First-principles data

[DFT-PBEsol] α-cristobalite SiO2 in P4_12_12, tetragonal, boron substitutional on silicon (B_Si), doped with 25% boron: cell parameter a = 4.867 Å, lattice parameter c = 6.618 Å, mean dopant-site bond length (CN = 4) = 1.457 Å, per-atom volume change ΔV/V_0 = -12.51 %
[r²SCAN+D3(BJ)] InGaAl4N6 (indium gallium aluminum nitride) in Cm, monoclinic, neutral vacant aluminum site (Va_Al) (site 3 of 4), 24-site supercell: total magnetic moment per cell = 3 μ_B, largest local magnetic moment (spin contribution) = 0.563 μ_B
[rev-vdW-DF2] Ge2Si in Pmn21, (100) surface, 5.9 Å film, hydrogen-capped: E_vac − E_CBM = 3.27 eV
[revPBE] TiNbSi4 in F222 (remark: doubtful: it includes the strain energy of another functional's geometry): ΔH_f = -0.52 eV/atom
[DFT-PBE] Ni2SiGe (110) surface in Pmc2_1, orthorhombic, film 8.7 angstroms in thickness (remark: doubtful: it includes the strain energy of another functional's geometry): γ_surf = 1.34 J/m²
[DFT-PBE] HfMoN2 in P-6m2, (11-20) surface, 7.5 Å film: D(E) averaged from about 0.2 eV below to about 0.2 eV above E_F = 0.691 states/eV per atom
[rev-vdW-DF2] Re3WS4Se4 in R3m, rhombohedral: D(E) averaged from about 0.4 eV below to about 0.4 eV above E_F = 0.383 states/eV per atom
[DFT-PBE] PdPt5GeSi5 in P4mm, tetragonal, neutral vacant silicon site (Va_Si) (site 3 of 5), 48-site supercell: D(E) averaged from about 0.4 eV below to about 0.4 eV above E_F = 0.165 states/eV per atom
[DFT-r2SCAN] NaBiS2 (sodium bismuth sulfide) in R-3m, rhombohedral: calculated lowest direct bandgap = 1.974 eV; vs experiment: NaBiS2 (alloy, Fm-3m): band gap 1.4 eV (nanostructure, optical absorption)
[DFT-PBEsol] Li6SbAs in Amm2, orthorhombic: effective mass of electrons = 0.28 m_e
[DFT-r2SCAN] Li3As in Pm-3m, (111) surface, 11.4 Å film: D(E) averaged from about 0.2 eV below to about 0.2 eV above E_F = 0.401 states/eV per atom
[optB88-vdW] CoIr in P4/mmm: longitudinal wave velocity of the polycrystalline aggregate = 5.421 km/s, aggregate shear-wave velocity V_S = 3.068 km/s, Debye temperature from elastic constants = 435.7 K
[DFT-PBE] ZrHfCN in P4/mmm, tetragonal, neutral vacant nitrogen site (Va_N), 32-site supercell, all Δμ = 0 relative to the elemental phases (remark: doubtful: it includes the strain energy of another functional's geometry): ΔE_f = 3.62 eV
[PW91] PbHgTe2 (lead mercury telluride) in R3m, rhombohedral, 2D sheet, layer count 2: valence band maximum below the vacuum level = 5.11 eV
[DFT-PBEsol] Ta2WMo2C5 (tantalum tungsten molybdenum carbide) in P3m1, trigonal: cell parameter a = 2.944 Å, lattice parameter c = 14.19 Å
[WC] ceria (CeO2) in Fm-3m, cubic (remark: doubtful: it includes the strain energy of another functional's geometry): ΔH_f = -3.49 eV/atom; vs experiment: formation enthalpy -1089 kJ/mol (fluorite, 298 K)
[Stillinger-Weber (force field)] Hg2SeTe in P3m1, trigonal: volume = 30.8 A^3/atom
[DFT-r2SCAN] CoNi2Al3 in P-3m1: D(E) averaged from about 0.4 eV below to about 0.4 eV above E_F = 0.601 states/eV per atom
[AM05] NbReSi (niobium rhenium silicide) in P-62m, hexagonal, (10-10) surface plane, film 11.9 angstroms in thickness: calculated E_g = 0.00 eV; vs experiment: bulk NbReSi (phase not stated): band gap 0 eV (a metal, no gap)
[DFT-r2SCAN] Ti3Co3Ge2Si in P-6, hexagonal (remark: doubtful: it includes the strain energy of another functional's geometry): ΔH_f = -0.61 eV/atom
[RPBE] Ga4P3N in P-43m, cubic (remark: doubtful): D(E) averaged from about 0.4 eV below to about 0.4 eV above E_F = 0.030 states/eV per atom
[DFT-PBEsol] Sc2InAl2N5 in R-3m, neutral N vacancy (next to 3 Al and 3 Sc), 40-atom cell: average outward displacement of the defect's nearest neighbors = 0.059 Å, maximum host-atom displacement Δr_max = 0.079 Å
[DFT-PBE] willemite-II Si3N4, oxygen substitutional on nitrogen (O_N), 1 in every 16 substituted: cell parameter a = 6.509 Å, mean dopant-site bond length (CN = 3) = 1.836 Å, per-atom volume change ΔV/V_0 = 0.954 %
[DFT-HSE06] Mo2SeTe3 in P3m1, trigonal, neutral vacant selenium site (Va_Se), 24-site supercell (remark: doubtful): total magnetic moment per cell = 0.500 μ_B, largest local magnetic moment (spin contribution) = 0.207 μ_B